Calculated properties

| Formula | Symmetry | System | Theory | Remark | ΔEf [eV/atom] | expt. |
|---|---|---|---|---|---|---|
| Tl3PS4 | Pnma | - | rVV10 | - | -0.45 | - |
| BaTm2ZnO5 | Pnma | - | B3LYP | - | -3.17 | - |
| perovskite KNiF3 | Pm-3m | - | PBE+U | - | -2.66 | - |
| Tb4GaSbS9 | Aea2 | - | MS2 | - | -1.68 | - |
| Nd2Te3 | Pnma | - | DFT (r2SCAN) | - | -1.74 | Nd2Te3 (phase not stated): formation enthalpy -190 kcal/mol (298 K) |
| rock-salt SrO | Fm-3m | - | PET-OMATPES (a learned potential that was trained on r2SCAN), at its own relaxed structure and not DFT's | - | -2.97 | formation enthalpy -589.1 kJ/mol (298 K) |
| K3CdB5O10 | P2_1/c | - | DFT (PBE) | it relaxed far from the starting structure | -2.24 | - |
| frohbergite (FeTe2) | - | - | r2SCAN, corrected for spin-orbit coupling | - | -0.06 | formation enthalpy -17.3 kcal/mol, or -0.25 eV/atom (ε, 298 K) |
| calcite-type VBO3 | - | - | optB86b-vdW | - | -2.47 | - |
| YAG (Y3Al5O12) | - | - | BEEF-vdW | - | -3.31 | formation enthalpy -7177 kJ/mol, or -3.719 eV/atom (298 K, calorimetry) |
| tetragonal zircon BiVO4 | - | - | HSE06, corrected for spin-orbit coupling | - | -1.87 | - |
| Mg3Sb2 | P-3m1 | structure relaxed with r2SCAN+rVV10 | RPA | - | -0.53 | formation enthalpy -68 kcal/mol |